Calculated properties

crystal	symmetry	system	theory	remark	result	observed
monoclinic Ir3PtNi4Si8	Pm, No. 6	neutral vacancy on the Ir sublattice (V_Ir) (next to 4 Ir and 6 Si), 32-site supercell	mBEEF	-	average DOS within approximately ±0.4 eV of the Fermi level 0.263 states/eV per atom	-
tetragonal WFeIr2	P4/mmm, No. 123	neutral vacancy on the W sublattice (V_W), 32-atom cell, chemical potentials of the pure elements	OFR2	doubtful: it includes the strain energy of another functional's geometry	energy of formation 1.96 eV	-
trigonal Pb6SSe2Te3	P3m1, No. 156	In at the Pb position (In_Pb) (site 1 of 6), 1 in every 18 substituted	PBEsol	doubtful	ΔE_sub 0.59 eV	-
rhombohedral Cs2K2CdAsP	R3m, No. 160	-	r2SCAN	-	bulk modulus 15 GPa	-
Ga4P2AsSb	P2221	C substituting for P (site 1 of 2), 1 in 8	HSE06	-	calculated maximum gap around the Fermi energy 0.917 eV; calculated highest occupied to lowest unoccupied eigenvalue gap 0.000 eV	-
monoclinic ordered CdS0.2Te0.8	Cm, No. 8	(010) surface plane, slab thickness = 9.0 Å	r2SCAN+D4	-	ionization potential (IP) 5.65 eV	-
rhombohedral ScHfN2	R-3m, No. 166	(11-20) surface plane, slab thickness = 6.3 Å	HSE12s	-	calculated bandgap 0.00 eV	-
tetragonal NbPt	P4/mmm, No. 123	Zr at the Nb position (Zr_Nb), 1 in every 16 substituted	r2SCAN	-	a 2.810 angstrom; cell length c 4.116 angstrom; average of the 12 shortest interatomic distances from the doping site 2.876 angstrom; change in cell volume per atom 0.598 %	-
Sc2Ge2Te5	Cm	(010) surface, 11.7 Å film	optPBE-vdW	doubtful: it includes the strain energy of another functional's geometry	surface energy σ 0.29 J/m^2	-
monoclinic CsTiSe2	C2/c, No. 15	-	HSE06	-	bulk modulus 13 GPa	-
NaCd4P3	R-3m	-	HSE06	-	calculated bandgap 0.65 eV	NaCd4P3 (R-3m): band gap 1.0 eV (nanostructure, diffuse reflectance)
orthorhombic BeHgS2	Pmn2_1, No. 31	(010) surface plane, slab thickness = 22.9 Å	HISS	-	calculated Eg (direct) 2.432 eV	-
tetragonal IrAl3	P4_2/mnm, No. 136	(100) surface plane, slab thickness = 6.5 Å	HSE06	-	calculated bandgap 0.00 eV	-
tetragonal Ni3AgCu2Sn2	P-4m2, No. 115	neutral Cu antisite on the Sn site (Cu_Sn), 32-site supercell	HSE06	-	average DOS within approximately ±0.4 eV of the Fermi level 0.364 states/eV per atom	-
α′-Ga2S3	Cc, No. 9	-	TPSS	-	50th-percentile optical transition energy 6.018 eV	-
orthorhombic Sc2InF7	Cmmm, No. 65	neutral vacancy on the F sublattice (V_F) (site 2 of 3), 30-site supercell	PBEsol	-	calculated maximum gap around the Fermi energy 1.965 eV; calculated highest occupied to lowest unoccupied eigenvalue gap 0.688 eV	-